compound & space group & case & method & remark & result & measured \\
\hline
ferroelectric TaLiO$_{3}$ & R3c & ε_[11$\bar{2}$0] = +0.75%, uniaxial & GGA-PBE & - & average lateral strain -0.143 % & - \\
orthorhombic AlLuO$_{3}$ & Imma & - & AM05 & doubtful: it includes the strain energy of another functional's geometry & E$_{f}$ -3.3 eV/atom & - \\
trigonal HgCdSeTe & P3m1 & -2% (0001) biaxial strain & r²SCAN & - & unit-cell parameter a 4.415 Å; length of lattice vector c 7.483 Å; mass density 6.831 g/cm³; mean nearest-neighbour (NN) spacing 2.693 Å; distance from mercury to the closest atom in its first coordination shell 2.702 Å; d$_{max}$ from Hg to its first coordination shell 2.822 Å & - \\
cubic CsBr & Pm$\bar{3}$m & in the CsCl lattice & GGA-PBEsol & - & B$_{0}$ 29 GPa & unstrained CsBr (Pm-3m): bulk modulus 15.8 GPa (single crystal, 286 K, from single-crystal elastic constants) \\
tetragonal Fe$_{4}$SeTe$_{3}$ & P4mm & - & vdW-DF-cx & - & E$_{f}$ 0.0 eV/atom & - \\
orthorhombic ZrP$_{2}$S$_{6}$ & Fdd2 & - & GGA-PBEsol & - & d$_{max}$ from Zr to its first coordination shell 2.563 Å & - \\
monoclinic CuAu$_{7}$ & C2/m & +2% (100) biaxial strain & GGA-PBEsol & - & d$_{max}$ from Au to its first coordination shell 2.988 Å; perpendicular strain ε$_{⊥}$ along the (100) normal -2.421 % & - \\
tetragonal CoO & P4$_{2}$/mmc & in the PdO lattice & HSE & - & largest atomic spin magnetic moment 2.584 Bohr magnetons & unstrained CoO (NaCl type): ordered moment 3.8 μB (for Co, low temperature, type 2 structure, moment 11.5 deg from [001], neutron diffraction) \\
GaAlN2 & P3m1 & - & PBEsol+D3 & - & volume 11 Å3/atom & - \\
rhombohedral LaKO$_{2}$ & R$\bar{3}$m & - & PBE+D3 & - & volume 19 Å3/atom & volume 18.49 Å³/atom (diffraction) \\
orthorhombic AlMn$_{2}$Y$_{2}$Sb & Amm2 & - & GGA-PBE & - & DOS within ~0.2 eV of E$_{F}$ 1.240 states/eV per atom; spin polarization near the Fermi level -25.94 %; largest atomic spin magnetic moment 2.780 Bohr magnetons & - \\
orthorhombic Sn$_{2}$GeSiO$_{8}$ & Pmmm & - & rSCAN & - & average electron effective mass 0.25 m_0 & - \\
tetragonal TiCaO$_{3}$ & - & ε_[110] = -3%, uniaxial & r²SCAN & - & average lateral strain 0.599 % & - \\
trigonal SnMgAg$_{2}$Y$_{2}$ & P3m1 & - & GGA-PBE & - & volume 24 Å3/atom & - \\
ScInO3 & I4/mcm & - & GGA-PBEsol & - & volume 13 Å3/atom & - \\
tetragonal AlMnBi$_{2}$O$_{6}$ & P4/mmm & at p = 8 GPa & HSE & - & magnetic moment per atom 0.4 μB/atom & - \\